DFT results

stannite Cu2CdSiTe4; PET-MAD-S 1.6 (machine-learned potential); bulk modulus B: 52 GPa
intermetallic SrNiCuAu (space group Pm), under biaxial strain of +0.5% in the (100) plane; PET-OMat-S (machine-learned potential); strain energy E_s: 0.300 meV atom⁻¹; average of the two in-plane principal stresses (tension taken as positive): 0.459 GPa
Hf2N (dihafnium nitride) (space group P4_2/mnm); HSE06 (remark: doubtful: it includes the strain energy of another functional's geometry); ΔE_f: -1.28 eV atom⁻¹
NbPtS2Se2 (space group Pm); HSE06+D3(BJ); average DOS within approximately ±0.2 eV of the Fermi level: 0.338 states/eV per atom
AlS (aluminum monosulfide) (space group I4/mmm); LDA; mean atomic volume: 16.9 Å³ per atom
Ca2TiSnPN3 (space group Pm), -1.2% biaxial strain in the (001) plane; HSE06; d_max from Ca to its first coordination shell: 2.788 Å; lattice strain Δd/d_0 of the (001) planes: 1.032 %
hafnium silicide (Hf3Si2) (space group P4/mbm); PET-OMat-S (machine-learned potential); mean atomic volume: 18.1 Å³ per atom
cobalt palladium nickel silicide (CoPd2NiSi4) (space group Pm); LDA; average DOS within approximately ±0.4 eV of the Fermi level: 0.291 states/eV per atom
HgMn3S2Te2 (space group Cm), in the unit cell of HgZn3S2Te2; r2SCAN; net magnetization: 1.85 μB per atom
intermetallic Ta2WMoCo8 (space group P3m1); SevenNet-l3i5 (machine-learned potential); lowest q = 0 optical phonon frequency ν_opt (minus sign if imaginary): 13.61 cm^-1
potassium titanium tungsten nitride (K2TiWN4) (space group I-4); PBEsol; hole effective mass m_h* harmonically averaged over directions: 0.869 m0; G_H: 27.73 GPa; Hill Young's modulus E_H: 71.87 GPa; single-crystal elastic constant C11: 117.3 GPa; single-crystal elastic constant C12: 24.83 GPa
cadmium zirconium nitride (CdZrN2) (space group I4_1/amd); LDA; calculated bandgap: 0.58 eV
hafnium cobalt silicide (Hf2Co3Si) (space group P6_3/mmc); HSE06; ΔE_f: -0.31 eV atom⁻¹
Ga2S3 (gallium sesquisulfide) (space group Cm), +1.6% [001] uniaxial strain, lateral dimensions fixed; LMBJ; CBM effective mass: 0.49 m0
intermetallic Ti2Cr (space group I4/mmm), under biaxial strain of +1.5% in the (001) plane; SCAN; calculated bandgap: 0.00 eV
chalcopyrite cadmium silicon arsenide (space group I-42d), +1% axial strain in the [001] direction; AM05; calculated bandgap: 0.63 eV; vs experimental value: unstrained CdSiAs2 (I-42d): band gap 1.6 eV
intermetallic Al3NiRh (space group P3m1); HSE06; single-crystal elastic constant C33: 291.1 GPa; single-crystal elastic constant C44: 81.86 GPa; Poisson's ratio ν_H in the Hill approximation: 0.284; aggregate compressional wave velocity V_P: 6.690 km/s; polycrystalline shear wave velocity: 3.675 km/s; Debye temperature Θ_D from the average sound velocity: 501.0 K
cesium lithium yttrium iodide (Cs2LiYI6) (space group Fm-3m), +2% axial strain in the [110] direction; HSE06; ρ: 4.249 g/cm^3; mean distance to the closest neighbouring atom: 3.243 Å; minimum first-shell distance around Y: 3.009 Å; d_max from Y to its first coordination shell: 3.017 Å; average lateral strain: -0.541 %
intermetallic TiCoIrCu (space group P4_222); r2SCAN+rVV10; average DOS within approximately ±0.4 eV of the Fermi level: 0.682 states/eV per atom; near-E_F spin polarization: -39.71 %; highest spin moment of any atom: 1.643 μ_B
intermetallic ScHf3Co8 (space group R3m); HSE06; calculated bandgap: 0.00 eV
CsVAs2O7 (space group C2), under biaxial strain of +4.5% in the (010) plane; WC; calculated bandgap: 0.24 eV
intermetallic WMg6 (space group Fm-3m); r2SCAN; mean atomic volume: 21.8 Å³ per atom
Hg4Zn4SeSTe6 (space group P1); Stillinger-Weber (force field); mean atomic volume: 29.1 Å³ per atom
low cristobalite (silicon dioxide); mBEEF; calculated minimum vertical band gap: 6.283 eV; vs experimental value: SiO2 (P42/mnm): optical gap 8.75 eV (single crystal, 290 K, optical absorption threshold)
Sc3BP4 (space group R3m); HSE06; calculated bandgap: 1.57 eV
indium aluminum chloride (InAlCl6) (space group C2), +1.5% axial strain in the [100] direction; PET-MAD-S 1.6+D3(BJ) (machine-learned potential); strain energy E_s: 0.845 meV atom⁻¹; σ (uniaxial, tension positive): 0.732 GPa
thallium barium cadmium selenide (Tl2BaCd2Se4) (space group C2/m), in the unit cell of Cs2BaCd2Se4; B3LYP; calculated bandgap: 2.72 eV
cadmium mercury telluride (Cd3HgTe4) (space group Fmm2); r2SCAN; mean atomic volume: 35.3 Å³ per atom
tantalum molybdenum boride (TaMo2B2) (space group P4/mbm), under biaxial strain of +2.4% in the (001) plane; MVS; average DOS within approximately ±0.2 eV of the Fermi level: 0.540 states/eV per atom
lutetium selenide (LuSe2) (space group Pmmn), +3% axial strain in the [100] direction; r2SCAN (remark: doubtful: the cells may differ in a second way, such as a distortion that only some of them made, so their differences needn't come from the stated change); calculated bandgap: 0.56 eV
iridium gallium germanide (Ir2Ga2Ge) (space group P-3m1); MACE-MPA-0 (machine-learned potential) (remark: doubtful: it relaxed to a cell whose proportions differ from the given one's by over 8%; without LO-TO splitting); highest Γ-point phonon frequency: 207 cm^-1
scandium vanadium boride (ScV2B6) (space group P6/mmm); HSE06; ΔE_f: -0.87 eV atom⁻¹